- YZnGa3 in I4mm: r²SCAN+SOC average volume per atom 18.5 Å³/atom
- Sc4CPb2 in I4/mmm, #139: PET-OMat-S (machine-learned potential) average volume per atom 21.9 Å³/atom
- TaWSi in Ima2: DFT (PBEsol) average volume per atom 15.1 Å³/atom
- La6TiNbBi10 in P-31m, #162: DFT (PBEsol) average volume per atom 28.6 Å³/atom
- Ni3Cu5 in Fmmm, #69: r2SCAN meta-GGA average volume per atom 11.0 Å³/atom
- CuAlTeS in P-4, #81: r2SCAN meta-GGA average volume per atom 22.6 Å³/atom
- Al2Se3 in Cmc21: r²SCAN+rVV10 average volume per atom 22.9 Å³/atom; vs lab value: Al2Se3 (Cc): volume = 24.63 Å³/atom (diffraction)
- TiCu5Ag3 in Imm2, #44: PET-OMat-S (machine-learned potential) average volume per atom 14.4 Å³/atom
- FePtNi in C2, #5: EAM (force field) average volume per atom 11.9 Å³/atom
- MnNi3 in I4/mmm, #139: MEAM (force field) average volume per atom 11.3 Å³/atom; vs lab value: MnNi3 (Pm-3m): volume = 11.60 Å³/atom (diffraction)
- Nb4GaGe in P4/mcc, #124: DFT (PBEsol) average volume per atom 16.7 Å³/atom
- La2AgIn3 in P3m1, #156: PET-OMAD-S (machine-learned potential) average volume per atom 26.4 Å³/atom